Calculated properties

When cubic MoCd6 (Fm-3m, No. 225) is calculated with GGA-PBEsol, the magnetic moment is 0.0 μB/atom.

When Fe3TeO6 (R-3) is calculated with r²SCAN, the magnetic moment is 0.0 μB/atom.

We ran GGA-PBE on tetragonal Fe2PtNi9 (P4/mmm, No. 123) (+1% biaxial strain in the (001) plane) and found that its magnetic moment is 0.9 μB/atom.

We ran GGA-PBEsol on monoclinic RhCoPt2 (C2/m, No. 12) (+1% uniaxial strain along [001]) and found that its magnetic moment is 0.8 μB/atom.

We ran r²SCAN on monoclinic NaV5Nb4O18 (Cm, No. 8) and found that its magnetic moment is 0.1 μB/atom.

When tetragonal BaCaRu2O6 (I-42m, No. 121) (on the lattice of SrCaRu2O6) is calculated with r²SCAN, the magnetic moment is 0.4 μB/atom.

We ran GGA-PBEsol on orthorhombic HFeSe2 (Pnnm, No. 58) (+1.6% biaxial strain in the (001) plane) and found that its magnetic moment is 0.2 μB/atom.

We ran LAK on tetragonal Sr2TiRuO6 (I4/m, No. 87) (+1.6% biaxial strain in the (001) plane) and found that its magnetic moment is 0.2 μB/atom.

When orthorhombic CsVTeO6 (Imma, No. 74) is calculated with r²SCAN, the magnetic moment is 0.0 μB/atom.

When monoclinic BaAl2RuO6 (P2_1/m, No. 11) is calculated with GGA-PBEsol, the magnetic moment is 0.2 μB/atom.

We ran HSE06+D3(BJ) on hexagonal BaVS3 (P6_3/mmc, No. 194) and found that its magnetic moment is 0.2 μB/atom.

When ilmenite-type MnTiO3 (+2% uniaxial strain along [0001], other dimensions held) is calculated with SCAN, the magnetic moment is 0.0 μB/atom.

We ran LDA on tetragonal MoCo2Al (P4/mmm, No. 123) (on the lattice of TiCo2Al) and found that its magnetic moment is 0.5 μB/atom.

When Mn2Tc2O7 (I41/amd) is calculated with r²SCAN, the magnetic moment is 0.0 μB/atom.

When B20 MnSi is calculated with PBE+D2, the magnetic moment is 0.5 μB/atom. As measured, it has a saturation moment per atom of 0.2 μB (cubic B20, single crystal, SQUID magnetometry).

We ran GGA-PBEsol on a sheet of CrTaSe4 (+1.6% uniaxial strain along a shortest lattice vector, other dimensions held) and found that its magnetic moment is 0.4 μB/atom.

We ran r²SCAN on rhombohedral ScTi2FeO6 (R3, No. 146) and found that its magnetic moment is 0.3 μB/atom.

We ran LDA on cubic FeSi (F-43m, No. 216) and found that its magnetic moment is 0.6 μB/atom. Measurements on FeSi (phase not stated) find a saturation moment per atom of 0.1 μB (5 K, disordered alloy, per Fe atom, magnetisation measurements).

When orthorhombic CoFe (Cmmm, No. 65) (+1.5% uniaxial strain along [100]) is calculated with WC, the magnetic moment is 2.2 μB/atom. In the lab, unstrained CoFe (CsCl type (B2), Pm-3m) shows a saturation moment per atom of 2.35 μB (atomically ordered).

We ran GGA-PBEsol on CrTiCN (R3m) (-3% biaxial strain in the (0001) plane) (remark: doubtful) and found that its magnetic moment is 0.2 μB/atom.

We ran GGA-PBE on tetragonal TaRuCoPt (P4mm, No. 99) (remark: doubtful) and found that its magnetic moment is 0.0 μB/atom.

We ran GGA-PBEsol on ReSeTe (P-6m2) and found that its magnetic moment is 0.0 μB/atom.

We ran r²SCAN on MoReTe4 (P-6m2) and found that its magnetic moment is 0.2 μB/atom.

We ran revTPSS on rhombohedral CaFe2HfO6 (R32, No. 155) and found that its magnetic moment is 0.6 μB/atom.